First-principles data

Crystal & Space group & System & Theory & Remark & Result & measured \\
\hline
anatase-type ZrO2 & I41/amd & -2.25% uniaxial strain along [001], other dimensions held & GW (G0W0@PBEsol) & - & calculated band gap 5.71 eV & unstrained ZrO2 (phase not stated): band gap = 5.8 eV (indirect) \\
Hf3Zr4In & Pmm2 & - & GGA-PBE & - & mean density of states in a window of roughly ±0.2 eV centred on E$_F$ 0.902 states/eV per atom & - \\
niobium monoxide & Pm$\bar{3}$m, No. 221 & biaxially strained by +2% in the (001) plane & r²SCAN & - & mean density of states in a window of roughly ±0.2 eV centred on E$_F$ 0.353 states/eV per atom; strain energy E$_s$ 18.15 meV atom⁻¹; mean in-plane stress σ$_∥$ (positive = tensile) 11.13 GPa & - \\
As$_2$GaIn & P3m1, No. 156 & - & GGA-PBEsol & - & c$_{44}$ 25.89 GPa; Voigt-Reuss-Hill Poisson ratio ν$_{VRH}$ 0.280; empirically estimated Vickers hardness 4.705 GPa; aggregate compressional wave velocity V$_P$ 4.318 km/s; shear sound speed (polycrystalline) 2.388 km/s; elastic Debye temperature θ$_D$ 269.4 K & - \\
lithium zinc antimonide & P6$_3$mc, No. 186 & - & HSE06@PBE & - & calculated band gap 0.97 eV & - \\
CoFe$_2$In & P4/mmm, No. 123 & - & GGA-PBE & - & B$_0$ 146 GPa & - \\
Ac$_2$PbZn & Fm$\bar{3}$m, No. 225 & - & r²SCAN & - & formation energy per atom -0.44 eV atom⁻¹ & - \\
Fe$_7$Ge$_4$ & P$\bar{6}$m2, No. 187 & biaxially strained by -0.5% in the (11$\bar{2}$0) plane & GGA-PBE & - & V/N 12.9 Å³ per atom & - \\
Al$_3$As$_4$In & Amm2, No. 38 & (010) in-plane biaxial strain of -1.5%, no out-of-plane cell relaxation & PBE0@PBE & - & calculated band gap 2.48 eV & - \\
PZT 60/40 & R3m, No. 160 & biaxially strained by -1.2% in the (0001) plane & MACE-MPA-0 (machine-learned potential) & - & V/N 14.2 Å³ per atom & - \\
indium(III) telluride & - & 2D slab, under an in-plane biaxial strain of -1% & PBE+D2 & - & mean density of states in a window of roughly ±0.2 eV centred on E$_F$ 0.388 states/eV per atom & - \\
Cd3SSeTe & P3m1 & -3% biaxial strain in the (11-20) plane, other dimensions held & GGA-PBEsol & - & mean in-plane stress σ$_∥$ (positive = tensile) -3.796 GPa & - \\
TiMoGe & P-62m & - & PET-OMat-S (machine-learned potential) & - & lowest zone-centre optic mode frequency (negative when imaginary) 110.4 1/cm & - \\
chromium nitride & I4/mmm, No. 139 & - & revPBE & - & net spin moment 0.00 μB/atom & - \\
Li6SbBi & R-3m & -0.5% biaxial strain in the (0001) plane & GGA-PBEsol & without LO-TO splitting & ω$_{max}$(Γ) 411 1/cm & - \\
As$_6$In$_7$Sb & I$\bar{4}$m2, No. 119 & - & r²SCAN & doubtful: it includes the strain energy of another functional's geometry & formation energy per atom -0.36 eV atom⁻¹ & - \\
SnSi6 & R3m & - & CHGNet 0.3.0 (machine-learned potential) & - & V/N 22.5 Å³ per atom & - \\
cadmium antimonide & P4/mmm, No. 123 & - & GGA-PBEsol & - & V/N 26.7 Å³ per atom & CdSb (Pbca): volume = 28.46 Å³/atom (diffraction) \\
AsInTa & C2, No. 5 & - & PET-OMat-S (machine-learned potential) & - & modulus of rigidity (Hill average) 43.58 GPa; Young's modulus (Voigt–Reuss–Hill average) 112.9 GPa & - \\
cubic Mn3Ga & Fm-3m & +1% biaxial strain in the (001) plane, other dimensions held & GGA-PBE & not the ground state & net spin moment 0.99 μB/atom & Mn3Ga (cubic D0_3, Fm-3m): saturation moment per atom = 0.133 μB (film, 300 K, on V-buffered MgO, possible atomic disorder) \\
CoCuGe$_2$ & Pmn2$_1$, No. 31 & biaxially strained by +0.5% in the (100) plane & SevenNet-0 (machine-learned potential) & - & V/N 14.0 Å³ per atom & - \\
MgAl2O4 spinel & Fd-3m & at 10 GPa & CHGNet 0.3.0 (machine-learned potential) & - & V/N 9.3 Å³ per atom & MgAl2O4 (Fd-3m) at ambient pressure: volume = 9.42 Å³/atom (diffraction) \\
CCrNZr & P4/mmm, No. 123 & - & GGA-PBEsol & not the ground state & mean density of states in a window of roughly ±0.2 eV centred on E$_F$ 0.569 states/eV per atom; average Fermi velocity 3.403 10⁵ m/s; spin polarisation in the vicinity of the Fermi level 58.53 %; highest spin moment of any atom 2.292 Bohr magnetons & - \\
Fe$_5$Ni$_3$ & Cmmm, No. 65 & biaxially strained by +2.4% in the (100) plane & SevenNet-l3i5 (machine-learned potential) & - & V/N 11.7 Å³ per atom & - \\